Simulation summary

Experiment gives NaNiO2 (C2/m) a volume of 9.98 Å³/atom (diffraction). At the r²SCAN+U level, O'3-NaNiO2 (C2/m) shows a volume of 9.8 Å³ per atom.

Experiment gives MgAl2O4 (Fd-3m) a volume of 9.42 Å³/atom (diffraction). According to HSE06, normal spinel MgAl2O4 has a volume of 9.4 Å³ per atom.

According to r²SCAN, Pb1 S8 Zr4 (R-3m) has a volume of 25.1 Å³ per atom.

At the r²SCAN level, Na2CdSnS4 (I-4) shows a volume of 26.7 Å³ per atom.

According to r²SCAN+U+rVV10, Ga1 Mo1 O4 (C2/m) has a volume of 10.3 Å³ per atom.

Measurements on CuI (F-43m) find a volume of 29.08 Å³/atom (diffraction). At the r²SCAN level, γ-CuI (F-43m) shows a volume of 27.3 Å³ per atom.

At the r²SCAN level, Fe2 Ir1 (I4/mmm) shows a volume of 12.9 Å³ per atom.

According to r²SCAN+rVV10, Na4 Pb1 Rb6 Tl12 (Im-3) has a volume of 34.1 Å³ per atom.